Simulation summary

1. Ni2V, (001)-oriented slab, roughly 8 Å in thickness, outermost Ni sites occupied by Pt: DFT-LDA computed band gap 0.0 eV
2. ordered Cd0.5Zn0.5S0.75Se0.25 [P3m1], Va_Se[0], 32-atom host supercell, chemical potentials taken from the elemental phases: DFT-LDA (remark: doubtful: it includes the strain energy of another functional's geometry) formation energy 4.6 eV
3. TaWN2 [P-6]: PET-OMat-S (machine-learned potential) formation energy -0.8 eV/atom
4. SrCdSi3 [I4mm]: PET-MAD-S 1.6 (machine-learned potential) formation energy -0.1 eV/atom
5. B2Te5 [I4/m], Cu_i[0], periodic cell with 28 atoms: DFT (PBEsol) largest shift of a host atom 0.066 Å
6. (0001) AlCoO3 surface [R-3], 12.9 Å thick film: DFT (PBEsol) ionization energy 5.9 eV
7. (100) ordered PtGe0.5Si0.5 surface [Pmma], 4.9 Å thick film: DFT (PBEsol) density of states within about 0.2 eV of the Fermi level 0.173 states/eV per atom
8. (100) Cu5Pt surface [C2/m], 15.7 Å thick film: MEAM (force field) surface energy 1.3 J/m2
9. (100) tetragonal LaC2 surface [I4/mmm], 7.8 Å thick film: DFT (PBEsol) density of states within about 0.2 eV of the Fermi level 0.343 states/eV per atom
10. (10-10) hcp Zn surface [P63/mmc], 13.6 Å thick film: MACE-MPA-0 (machine-learned potential) surface energy 0.6 J/m2; vs expt.: Zn (P63/mmc): mean surface energy 0.83 J/m² (solid at melting point)
11. (010) Sc2LuN3 surface [Immm], 4.6 Å thick film: DFT (PBE) surface energy 1.1 J/m2
12. Mn2AuAl [Pmmm]: PET-OMat-S (machine-learned potential) lowest optical phonon at the zone centre (negative if imaginary) 119.8 cm⁻¹
13. beta-NaFeO2-type InLiSe2, Va_In[0], periodic cell with 32 atoms: DFT (PBE) net spin moment of the cell 1 μB, largest spin moment on one atom 0.182 μB
14. alpha-cristobalite-like CO2 [P41212]: r2SCAN meta-GGA formation energy -0.9 eV/atom
15. Zr2CN [R-3m], (11-20) surface, 8.2 Å film: DFT (PBEsol) work function 3.1 eV
16. (11-20) Al2GaSb3 surface [P3m1], 8.8 Å thick film: DFT (PBE) electron affinity 4.0 eV
17. Co2CaAs2, (101)-oriented slab, ≈11-Å-thick layer with the outermost As substituted by Sb, indices in the ordered crystal's lattice basis: DFT (PBEsol) mean distance to the nearest neighbour 2.419 Å, height between the outermost atoms 10.71 Å, distance from a replaced site to the nearest atom of the rest of the film 2.378 Å
18. (111) Pd surface [Fm-3m], 4.5 Å thick film: DFT (PBE) surface energy 1.3 J/m2; vs expt.: Pd (fcc, Fm-3m): mean surface energy 2.1 J/m²
19. ordered Ge0.5SiSn0.5C [P3m1]: PBE+D3 density of states within about 0.2 eV of the Fermi level 0.124 states/eV per atom
20. Si2CGe [R3m], Al substituting for Si (3-fold site), 1 in 14: DFT-LDA density of states within about 0.4 eV of the Fermi level 0.179 states/eV per atom
21. (110) CdMn2Si surface [P4/mmm], 7.7 Å thick film: rVV10 density of states within about 0.2 eV of the Fermi level 0.727 states/eV per atom, spin polarisation near the Fermi level -10.24 %, largest spin moment on one atom 2.661 μB
22. wurtzite GaP [P63mc], (11-20) surface, 7.7 Å film: MS2 computed smallest direct gap 2.111 eV; vs expt.: GaP (P63mc): band gap 2.19 eV (nanostructure, film, 10 K, photoluminescence excitation)
23. In2Ni3Sb2 [Cm]: DFT (PBE) (remark: without LO-TO splitting) highest zone-center phonon frequency 228 cm-1
24. TlNi2S2 [I4/mmm]: r2SCAN meta-GGA density of states within about 0.2 eV of the Fermi level 0.859 states/eV per atom